Computed values

In the lab, Ti2N (P42/mnm) shows a volume of 12.37 Å³/atom (diffraction). GGA-PBEsol gives ε-dititanium nitride an atomic volume of 12 Å3/atom.

GGA-PBEsol gives Ga4NP2As (No. 115) a ΔEf of -0.3 eV atom⁻¹.

DFT-LDA predicts that SnHg4Se5 (No. 82) has a ΔEf of -0.2 eV atom⁻¹.

GGA-PBEsol gives Ba3CaMg2 (No. 123) a ρλ product along [001] of 39.40 10⁻¹⁶ Ω m², a Poisson's ratio (Voigt–Reuss–Hill average) of 0.232, a longitudinal sound velocity vl (polycrystalline) of 2.979 km/s, a transverse wave speed cT in a polycrystalline solid of 1.760 km/s and a Debye characteristic temperature from elastic data of 165.8 K.

rMS-RPBEl gives Ru2C (No. 58) a density of states N(E) averaged over approximately EF ± 0.2 eV of 0.965 states/eV per atom.

GGA-PBEsol gives ZnSiN2 (I-42d) an elastic constant C13 of 169.1 GPa, an elastic constant C33 of 304.1 GPa, an elastic constant C44 of 171.4 GPa, a Poisson's ratio (Voigt–Reuss–Hill average) of 0.262, a longitudinal sound velocity vl (polycrystalline) of 8.688 km/s and a transverse wave speed cT in a polycrystalline solid of 4.934 km/s.

GGA-PBEsol predicts that RbScC2S6 (No. 148) has an atomic volume of 24 Å3/atom.

r²SCANh gives RbTl2NbSe4 (No. 121) a calculated smallest valence-to-conduction band gap at the same k-point of 2.866 eV.

TM predicts that MgAl2ZrO6 (No. 164) has an atomic volume of 11 Å3/atom.

r2SCAN meta-GGA gives PdIn (Pm-3m) (+0.8% uniaxial strain along [110]) (remark: without LO-TO splitting) a highest-frequency Γ mode without LO–TO splitting of 143 cm-1.

r2SCAN meta-GGA predicts that In2GaAlAs4 (No. 121) has an atomic volume of 26 Å3/atom.

Measurements on unstrained VB (Cmcm) find a volume of 9.16 Å³/atom (295 K, diffraction). r2SCAN meta-GGA gives CrB-type vanadium monoboride (-1.6% [010] uniaxial strain) an atomic volume of 9 Å3/atom.

r2SCAN meta-GGA gives InS (Pnnm) (+1% biaxial strain in the (001) plane) a longest center-to-vertex distance in the S coordination polyhedron of 2.557 Å and a perpendicular strain ε⊥ along the (001) normal of -0.308 %.

GGA-PBEsol predicts that Ta2NbRe (Fm-3m) has a density of states N(E) averaged over approximately EF ± 0.2 eV of 0.729 states/eV per atom, a ⟨vF⟩ of 6.459 10⁵ m/s, an orientationally averaged unscreened plasma frequency of 7.721 eV and an orientation-averaged ρλ product of 6.466 10⁻¹⁶ Ω m².

r²SCAN+D3(BJ)-ATM gives Na3ScCl6 (R-3) a total (electronic + ionic) dielectric constant of 6.

PET-OMAD-S (machine-learned potential) gives Sn4SSe3 (No. 166) (-3.6% [1-100] uniaxial strain) an atomic volume of 25 Å3/atom.